Computed values

Hg3TeS2 in Cc was studied in r2SCAN+rVV10, where its bulk modulus equals 54 GPa. Within r2SCAN+U, trigonal hafnium molybdate in P-31c is found to have a net magnetization of 0.00 μB per atom. The Ni_Cu defect in LiCuHgHfO₄ in P2/m was studied in the study of a defect (r2SCAN, along one configuration coordinate), where its room-temperature linewidth of the acceptor emission band equals 0.47 eV and its Huang–Rhys parameter S of the defect center equals 9.3. The V_S defect in K₃HgInTeS₃ in P2₁/c was studied in the study of a defect in HSE06 (with r2SCAN's lattice and size correction), where its EC − ED (HSE06) equals 1.93 eV, its acceptor transition level of the defect above the valence band maximum (HSE06) equals 2.16 eV and its HSE06 energy separation between the deepest anion vacancy level and the nearer band edge equals 0.49 eV. RuPdAlSi in P4/mmm was studied in r²SCAN, where its mass density equals 7.26 g/cm3, its E_compound − E_competing phases equals 156 meV/atom, its cohesive energy equals 5.30 eV/atom and its density of states at the Fermi level equals 0.33 per eV per atom. Within r²SCAN, a Sr₃LuScO₆(100) slab in Cmcm is found to have a surface energy of 0.90 J m-2. Within r2SCAN+U, Ti₂SnO₆ in Imma is found to have a mass density of 4.69 g/cm3 and an E_compound − E_competing phases of 48 meV/atom. Rb₄NaVWO₄F₈ in Pmm2 (gap: HSE06) was studied in the Bethe-Salpeter equation (on r2SCAN's bands), where its Bethe-Salpeter binding energy Eb of the first singlet exciton equals 3.856 eV, its energy spacing from the lowest singlet exciton (S1) to the first nondark one equals 1481 meV and its exciton singlet–triplet splitting equals 203.0 meV. a KNb₃Mo₂O₁₄(0001) slab in R-3m was studied in r²SCAN, where its surface energy equals 0.26 J m-2. BaSr₂Cu₂Sc₂O₅Se₂ in I4/mmm was studied in r²SCAN, where its E_form equals -2.65 eV/atom. MgF2 in I41/amd was studied in r2SCAN+rVV10, where its bulk modulus equals 81 GPa. Experiment gives MgF2 (P42/mnm) a bulk modulus of 99.1 GPa. Within r2SCAN+rVV10, Sc₆O₅F₈ in Cm is found to have a net magnetization of 0.00 μB per atom. Sr₃Ga₃Ge₂SbO₁₄ in P321 was studied in r²SCAN, where its clamped-ion permittivity ε∞ computed with the r2SCAN functional equals 3.25. The (010) surface of Be2TeSe in Pna21 was studied in r2SCAN+rVV10, where its surface energy equals 0.57 J m-2. Li₃NbO₄ (trilithium niobate) in Pnma was studied in HSE06, where its calculated energy band gap equals 6.88 eV. CuScTi2S6 in P312 was studied in r²SCAN, where its E_form equals -1.47 eV/atom. CsHf₂₄Sb₂₀Te₈ in P-6m2 was studied in r²SCAN, where its E_form equals -0.71 eV/atom. CuSe (copper monoselenide) in P6₃mc was studied in r2SCAN+rVV10, where its mass density equals 5.98 g/cm3, its E_compound − E_competing phases equals 33 meV/atom, its cohesive energy equals 3.57 eV/atom and its density of states at the Fermi level equals 0.71 per eV per atom. Experimentally, CuSe (P63/mmc) has a cohesive energy of 3.12 eV per atom (heats of formation). Experimentally, CuSe (α, klockmannite, P63/mmc) has a density of 6.03 g/cm³ (directly measured density). Within r²SCAN, Ta₂In₂C in P-3m1 is found to have an E_form of -0.23 eV/atom. Within r2SCAN+rVV10, KInTe₂ in I-42d is found to have a net magnetization of 0.00 μB per atom. Co5Pt7 in Cm was studied in r²SCAN, where its net magnetization equals 1.05 μB per atom. Within r²SCAN, a ZrNbGaGe₃(10-1) slab in C2 is found to have a work function Φ of 4.11 eV. a Hf₂Zr₂Hg₂CN₂(0001) slab in P-3m1 was studied in r²SCAN, where its work function Φ equals 4.40 eV. W(AsO3)(AsO4) in C2 was studied in r2SCAN+U, where its E_form equals -1.60 eV/atom. Within r²SCAN, CsNb₃O₆ in R-3 is found to have an E_form of -2.60 eV/atom. CaLaGe₃ in Fddd was studied in r²SCAN, where its shear modulus μ equals 30 GPa and its E equals 75 GPa. Within r²SCAN, BeAl₂SiAs₄ in I-42m is found to have a volume of 20.9 Å³/atom. Within HSE06, Ba3SiO4 in I4/mcm is found to have a calculated energy band gap of 0.00 eV. Within r²SCAN, Sc₆WO₁₂ in R-3 is found to have a volume of 11.3 Å³/atom. Experimentally, it has a volume of 11.64 Å³/atom (diffraction). LiCa₂Mg₂AlN₄ in C2/m was studied in DD-r2SCANH, where its calculated energy band gap equals 3.71 eV. TiO₂ (titania) in Pnnm was studied in r²SCAN, where its volume equals 11.7 Å³/atom. Experiment gives TiO2 (P42/mnm) a volume of 10.39 Å³/atom (diffraction). Sb2O3 in Cmcm was studied in r²SCAN, where its volume equals 20.4 Å³/atom. Measurements on Sb2O3 (Fd-3m) find a volume of 17.34 Å³/atom (diffraction).